DFT results

TiCrC2 (10-10) (No. 166), 4.3-Å-thick slab by PBE (remark: doubtful) → computed band gap 0.0 eV
phenacite-type germanium nitride by HSE06@PBE → computed band gap 3.3 eV
HfZrSnSe6 (No. 156), Sb substitutional on Se (SbSe) (site 1 of 6), substitution level 1/24 by PBE (remark: doubtful) → net spin magnetization integrated over the cell 0.000 μ_B, largest local magnetic moment (spin contribution) 0.000 μ_B
tantalum diselenide (No. 194) by optB86b-vdW → V/N 22 Å3/atom; vs observed: volume = 21.58 Å³/atom (diffraction)